formula, symmetry, case, theory, calculated band gap [eV], measured
ordered Sr0.5Ca0.5F2, P4/mmm, -, PBEsol, 6.87, -
CuCo2S4, Fd-3m, +0.8% biaxial strain in the (001) plane, PBEsol, 0.00, "unstrained CuCo2S4 (Fd-3m): band gap = 0 eV (a metal, no gap)"
PdNiGe2, Pmn2_1, "+4.5% uniaxial strain along [001], other dimensions held", PBE, 0.00, -
SbGa2As3, P3m1, -, r2SCAN, 0.00, -
gamma-gallium(II) selenide, R3m, -3% biaxial strain in the (0001) plane, HSE06@PBE, 1.93, "unstrained GaSe (R3m): band gap = 2.01 eV (295 K, photoluminescence peak)"
Al2Te3, R3, +4.5% shear strain between [1-100] and [0001], BLYP, 0.62, unstrained Al2Te3 (phase not stated): band gap = 2.5 eV
anti-Ruddlesden-Popper Ca4Sb2O, -, -, HSE06@PBE, 1.78, -
GaAlO3, R3c, "-3% uniaxial strain along [0001], other dimensions held", HSE06@PBE, 5.53, "GaAlO3 (alloy, R-3c): band gap = 6.45 eV (film, XPS energy-loss onset)"
TaW6, C2/m, -, r2SCAN+SOC, 0.00, -
HfTi3O8, Cm, +3.6% shear strain between [001] and [010], HSE06, 4.47, -
ScInAl2N4, P3m1, -2% biaxial strain in the (10-10) plane, HSE06, 2.72, -
ordered AlP0.5Sb0.5, P3m1, -3% uniaxial strain along [11-20], HSE06@PBE, 0.73, -